First-principles data

[MS2] PdCo3 in P-6m2: net spin moment = 1.38 Bohr magnetons per atom
[DFT-LDA] PtS6Zr2 in P-3m1: electron effective mass = 0.56 m0
[r2SCAN meta-GGA] NbGe2 (niobium digermanide) in Pnma: theoretical density = 7.742 g/cm³, mean NN distance = 2.639 angstrom, lattice parameter a = 6.476 angstrom, b = 3.507 angstrom, length of lattice vector c = 8.997 angstrom, ⟨dNN⟩ (Nb site, 9-fold coordination) = 2.757 angstrom [expt.: NbGe2 (CrSi2 type, P6222): density = 8.2 g/cm³ (x-ray density)]
[DFT-LDA] SrPbO3 (strontium metaplumbate) in Pm-3m: calculated electronic band gap = 0.00 eV [expt.: SrPbO3 (Pnma): band gap = 1.76 eV (optical)]
[vdW-DF-cx] HgIr7 in Fm-3m: density of states within about 0.2 eV of the Fermi energy = 1.023 states/eV per atom
[HSEsol] FeNi5 in P4/mmm, +1% equibiaxial strain in (001): calculated electronic band gap = 0.00 eV
[DFT (PBEsol)] Pb2Ta2O7 in C2/m: calculated electronic band gap = 2.84 eV
[r2SCAN meta-GGA] Mg2AuCu3 in R-3m: density of states within about 0.2 eV of the Fermi energy = 0.411 states/eV per atom
[DFT (PBEsol)] CrF6RbZn in P312: lowest optical phonon frequency at Γ (imaginary shown as negative) = 76.92 cm^-1
[rVV10] C3H5ClN2S in P2_1/c (remark: doubtful): electron effective mass = 4.62 m0
[r2SCAN meta-GGA] GeO6Sr2V in Fm-3m, under +1.5% shear between [001] and [110]: density of states within about 0.2 eV of the Fermi energy = 0.440 states/eV per atom, spin polarisation near the Fermi level = 100 %, maximum local spin moment = 1.054 μB
[HSE06 hybrid DFT] HgBH5 in C2/c: electron effective mass = 0.37 m0
[PBEsol+DMFT] La2CuO4 in Cmce, +1.5% shear strain between [001] and [100]: largest paramagnetic-state d-shell local moment at long times = 0.794 μB, highest instantaneous on-site magnetic moment of the d electrons = 0.919 μB
[DFT-LDA] Be2Hf in P6/mmm, uniaxial [11-20] strain of +0.75%: density of states within about 0.2 eV of the Fermi energy = 0.561 states/eV per atom, average band velocity magnitude at EF = 4.704 10⁵ m/s
[DFT (PBEsol)] Ni3N (trinickel nitride) in P6_322, uniaxial [11-20] strain of -2%: density of states within about 0.2 eV of the Fermi energy = 0.591 states/eV per atom, strain energy = 2.470 meV atom⁻¹, tension-positive uniaxial stress = -4.059 GPa
[DFT-LDA] CrHfPt6 in P4/mmm (remark: doubtful: it includes the strain energy of another functional's geometry): formation enthalpy = -0.65 eV/atom
[HSE06 hybrid DFT] Ag2AlNi3 in C2/m: calculated electronic band gap = 0.00 eV
[r2SCAN meta-GGA] Ti2NbCo4Ge4 in Immm, +1.5% biaxial strain in the (010) plane: lattice parameter a = 3.745 angstrom, b = 6.422 angstrom, length of lattice vector c = 12.59 angstrom, theoretical density = 7.840 g/cm³, mean NN distance = 2.425 angstrom, shortest Ti nearest-neighbour distance = 2.709 angstrom
[rVV10] C4H5NO3 in P2_12_12_1, at a pressure of 2 GPa: calculated electronic band gap = 3.94 eV
[MACE-MPA-0 (machine-learned potential)] C4SiTi2W in P3m1: c44 = 55.88 GPa, isotropic Poisson ratio (VRH) = 0.337, longitudinal sound velocity vl (polycrystalline) = 6.681 km/s, polycrystalline shear wave velocity = 3.310 km/s, ΘD (elastic) = 478.1 K
[r2SCAN+rVV10] C2LuNi in P4/nmm: density of states within about 0.2 eV of the Fermi energy = 0.386 states/eV per atom
[PET-OMat-S (machine-learned potential)] Ge6Mg in Cmcm: formation enthalpy = 0.13 eV/atom
[PET-OMat-S (machine-learned potential)] Au3CuEu2Sn4 in C222: lowest optical phonon frequency at Γ (imaginary shown as negative) = -46.58 cm^-1
[DFT (PBEsol)] Fe3Mn2Pt3 in R3m, at a pressure of 3 GPa: net spin moment = 0.00 Bohr magnetons per atom